Computed values

Q: What does DFT (LDA) give for zircon-type ScPO$_4$ (I4$_1$/amd) (biaxial ε$_∥$ = +0.5%, (001) plane)?
A: The atomic volume is 10.1 Å³/atom.
As measured, unstrained ScPO4 (I41/amd) has a volume of 10.43 Å³/atom (diffraction).